[DFT (PBEsol)] B3 BeTe (remark: without LO-TO splitting): top optical phonon = 471 cm⁻¹ [measured: BeTe (F-43m): highest zone-centre phonon = 461 cm⁻¹ (film, Raman scattering)]
[HSE06 hybrid DFT] NbPt2 in Immm, +4.5% [100]/[001] shear strain (remark: without LO-TO splitting): top optical phonon = 200 cm⁻¹
[r2SCAN meta-GGA] KAuCdS2 in P2/c (remark: without LO-TO splitting): top optical phonon = 339 cm⁻¹
[PET-OMat-S (machine-learned potential)] Mg2NiPd in Fm-3m, lattice fixed to that of Mg2NiCu (remark: without LO-TO splitting): top optical phonon = 310 cm⁻¹
[DFT-LDA] O1-NiO2, [1-100] axis strained uniaxially by +0.8% (remark: doubtful: it relaxed to a cell whose proportions differ from the given one's by over 8%; without LO-TO splitting): top optical phonon = 660 cm⁻¹
[MACE-MPA-0 (machine-learned potential)] Heusler Co2MnGa (remark: without LO-TO splitting): top optical phonon = 223 cm⁻¹ [measured: Co2MnGa (Fm-3m): highest zone-centre phonon = 260 cm⁻¹ (film, room-temperature infrared reflectance and transmittance)]
[DFT (PBEsol)] VNbP2 in Pmc2_1 (remark: without LO-TO splitting): top optical phonon = 413 cm⁻¹
[r2SCAN meta-GGA] MgZnHgO3 in P2/m, [001] axis strained uniaxially by +1% (remark: without LO-TO splitting): top optical phonon = 686 cm⁻¹
[DFT (PBEsol)] RbK2Bi in Fm-3m (remark: without LO-TO splitting): top optical phonon = 108 cm⁻¹
[MACE-MPA-0 (machine-learned potential)] Zn2ZrO4 in C2/m (remark: without LO-TO splitting): top optical phonon = 675 cm⁻¹
[r2SCAN meta-GGA] YInS3 in Pnma (remark: without LO-TO splitting): top optical phonon = 332 cm⁻¹
[PET-OMat-S (machine-learned potential)] ordered Sr0.25Ba0.75S in P4/mmm (remark: without LO-TO splitting): top optical phonon = 242 cm⁻¹
[DFT (PBEsol)] Ag2ZnPbTe4 in I-42m, at 1 GPa (remark: without LO-TO splitting): top optical phonon = 191 cm⁻¹
[HSE06+D3(BJ)] Al2Ge in P-3m1 (remark: without LO-TO splitting): top optical phonon = 256 cm⁻¹
[HSE06 hybrid DFT] PbZn3Te4 in P-43m (remark: without LO-TO splitting): top optical phonon = 156 cm⁻¹
[r2SCAN meta-GGA] CaMg in Pm-3m, on the lattice of CaZn (remark: without LO-TO splitting): top optical phonon = 281 cm⁻¹